DFT results

According to r²SCAN+U, Co3Mn3W2O12 (space group P1) has a density of 6.72 g/cm³ and an energy above competing phases of 34 meV/atom.
According to DFT (r2SCAN), Pt5SiSb (space group No. 123) has a shear modulus of 26.1 GPa and a Young's modulus of 75 GPa.
According to an optimally tuned hybrid (PBE-based), LiTlBaMgF6 (space group F-43m) has a tuned share of exact exchange at short range of 57.1 % and a spread of the Wannier function that it's tuned on of 1.83 Å².
At the r²SCAN0 level, GaPO4 (gallium(III) phosphate) (space group No. 20) shows a calculated least direct gap of 7.94 eV, a density of 3.23 g/cm³ and an energy above competing phases of 8 meV/atom. As measured, it has a density of 3.26 g/cm³ (orthorhombic (pseudotetragonal), metastable modification, X-ray density). As measured, GaPO4 (P3121) has a band gap of 7.1 eV.